With DFT (r2SCAN), we obtain for Zn2SnO4 (P4122) a modulus of elasticity in shear of 64.8 GPa, a Young's modulus E of 172 GPa, a Poisson's coefficient ν of 0.33, a mass density of 6.42 g cm⁻³, a bulk modulus −V(∂P/∂V) of 164 GPa and a universal anisotropy factor AU of 0.49. In experiments on Zn2SnO4 (inverse cubic spinel, Fd-3m), the bulk modulus is 150 GPa (300 K, high-pressure synchrotron powder XRD). In experiments on Zn2SnO4 (spinel, Fd-3m), the density is 6.393 g/cm³ (X-ray density).
With DFT (r2SCAN), we obtain for CeMgTl (P-62m) a modulus of elasticity in shear of 36.3 GPa, a Young's modulus E of 87.9 GPa, a Poisson's coefficient ν of 0.21, a mass density of 7.32 g cm⁻³, a bulk modulus −V(∂P/∂V) of 50.5 GPa and a universal anisotropy factor AU of 0.31.
Calculations on Ag2CuAsS4 (I-4) with DFT (r2SCAN) yield a modulus of elasticity in shear of 15.8 GPa, a Young's modulus E of 43.9 GPa, a Poisson's coefficient ν of 0.39, a mass density of 4.77 g cm⁻³, a bulk modulus −V(∂P/∂V) of 63.9 GPa and a universal anisotropy factor AU of 0.64.
With DFT (r2SCAN), we obtain for gamma''-NbNi3 (I4/mmm) a modulus of elasticity in shear of 96.3 GPa, a Young's modulus E of 254 GPa, a Poisson's coefficient ν of 0.32, a mass density of 9.26 g cm⁻³, a bulk modulus −V(∂P/∂V) of 230 GPa and a universal anisotropy factor AU of 0.48.
Calculations on the Co-Ru-Zn-Sn compound CoRuZnSn (F-43m) with DFT (r2SCAN) yield a modulus of elasticity in shear of 77.1 GPa, a Young's modulus E of 200 GPa, a Poisson's coefficient ν of 0.30, a mass density of 9.99 g cm⁻³, a bulk modulus −V(∂P/∂V) of 163 GPa and a universal anisotropy factor AU of 0.46.
Calculations on MgV6O5F19 (P1) with r2SCAN+U+rVV10 yield a modulus of elasticity in shear of 24.3 GPa, a Young's modulus E of 59.5 GPa, a Poisson's coefficient ν of 0.23, a mass density of 3.45 g cm⁻³, a bulk modulus −V(∂P/∂V) of 32.3 GPa and a universal anisotropy factor AU of 2.0.
With DFT (r2SCAN), we obtain for gold tin phosphide (Au3SnP7) (P2_1/m) a modulus of elasticity in shear of 50.6 GPa, a Young's modulus E of 129 GPa, a Poisson's coefficient ν of 0.27, a mass density of 7.19 g cm⁻³, a bulk modulus −V(∂P/∂V) of 93.7 GPa and a universal anisotropy factor AU of 0.83.
Calculations on the Hf-Pt-Al compound Hf2PtAl3 (R-3m) with DFT (r2SCAN) yield a modulus of elasticity in shear of 101 GPa, a Young's modulus E of 249 GPa, a Poisson's coefficient ν of 0.23, a mass density of 10.4 g cm⁻³, a bulk modulus −V(∂P/∂V) of 154 GPa and a universal anisotropy factor AU of 0.01.